DFT-r2SCAN run on Y4Co2Sn5 in No. 12, +0.5% biaxial strain in the (010) plane finished: volume = 23.3 Å3/atom
rev-vdW-DF2 run on SiH2F2 in No. 15 finished: volume = 12.9 Å3/atom
DFT-PBEsol run on ZrTi2Pd5 in No. 99 finished: volume = 15.8 Å3/atom
DFT-r2SCAN run on Y2ScAlN4 in I-4m2 finished: volume = 12.5 Å3/atom
r²SCAN+rVV10 run on CO2 in Fm-3m finished: volume = 7.3 Å3/atom; vs observed: CO2 (Pa-3): volume 14.82 Å³/atom (150 K, diffraction)
DFT-r2SCAN run on Cu4Si2TeSe5 in Cm finished: volume = 21.6 Å3/atom
DFT-PBEsol run on UPAs in No. 129 finished: volume = 18.9 Å3/atom
DFT-r2SCAN run on Pb4PBiS in No. 107, at 1 GPa finished: volume = 30.9 Å3/atom
rVV10 run on Sc2BiSbS6 in No. 8 finished: volume = 23.7 Å3/atom
AM05 run on NiAs-type VS in No. 194, at 7.5 GPa finished: volume = 12.2 Å3/atom; vs observed: VS (P63/mmc) at ambient pressure: volume 14.21 Å³/atom (diffraction)
DFT-r2SCAN run on Nb4Co3 in No. 191 finished: volume = 14.4 Å3/atom
r²SCAN+SOC run on AgInGa5 in No. 123 finished: volume = 19.8 Å3/atom
DFT-PBEsol run on In4Al2PSb5 in No. 156 finished: volume = 31.2 Å3/atom
DFT-PBEsol run on IrF4 in No. 43, -0.5% biaxial strain in the (100) plane finished: volume = 12.9 Å3/atom
DFT-PBEsol run on Cu2ZnSnS4 in No. 31 finished: volume = 19.5 Å3/atom; vs observed: Cu2ZnSnS4 (I-4): volume 20.02 Å³/atom (293 K, diffraction)
r²SCAN+D3(BJ) run on HfTaSnTe6 in P3m1, +3% uniaxial strain along [11-20] finished: volume = 30.6 Å3/atom
DFT-PBEsol run on Ba3Cu6SiGe2 in No. 15 finished: volume = 21.1 Å3/atom
MACE-MPA-0 (machine-learned potential) run on Ni6ZnSn in P-6m2 finished: volume = 12.2 Å3/atom
PBEsol+D3(BJ) run on ordered In0.875Ga0.125Se0.625S0.375 in No. 156, at 3 GPa finished: volume = 24.7 Å3/atom
DFT (LDA) run on cubic Laves phase ZrCo2 finished: volume = 12.8 Å3/atom; vs observed: volume 13.89 Å³/atom (diffraction)
optB88-vdW run on GeSb2Te4 in No. 119 finished: volume = 33.6 Å3/atom
DFT-PBEsol run on ordered In0.5Al0.5P0.5As0.5 in No. 156, +1.5% uniaxial strain along [1-100] finished: volume = 24.2 Å3/atom
PET-OMAD-S (machine-learned potential) run on BaRh3Cd2 in P6/mmm finished: volume = 19.9 Å3/atom
DFT-r2SCAN run on ScPdLiAl in I-4m2 finished: volume = 16.0 Å3/atom